| Compound | Space group | Theory | Volume per atom [Å³/atom] | lab value |
|---|---|---|---|---|
| TlB2F7 | #144 | DFT-r2SCAN | 14.2 | - |
| TiSb2O6 | #143 | r2SCAN+D4 | 13.1 | - |
| Mn4Fe4N | #139 | DFT-r2SCAN | 12.2 | - |
| NaSnP | #186 | r2SCAN+rVV10 | 25.1 | - |
| SnAs4Te4 | P-3m1 | r2SCAN+rVV10 | 26.7 | - |
| PbMn19O20 | #1 | r2SCAN+U | 13.6 | - |
| KPtIn4 | P4/mmm | DFT-r2SCAN | 31.4 | - |
| ThRhH5 | #26 | DFT-r2SCAN | 9.4 | - |
| MnCuGa | #194 | DFT-r2SCAN | 13.8 | - |
| SrZn2 | #191 | DFT-r2SCAN | 25.0 | SrZn2 (Imma): volume = 24.28 Å³/atom (diffraction) |
| LiFeScS3 | #182 | r2SCAN+rVV10 | 16.8 | - |
| Li5BeAsS2 | #156 | DFT-r2SCAN | 15.0 | - |
| MnPd2F6 | #41 | r2SCAN+U | 13.2 | - |
| Rb2PdBr5 | #139 | HSEsol | 34.6 | - |
| orthorhombic calcium chloride | #58 | r2SCAN+rVV10 | 27.4 | volume = 28.09 Å³/atom (diffraction) |
| NiOsO4 | #109 | r2SCAN+U | 10.4 | - |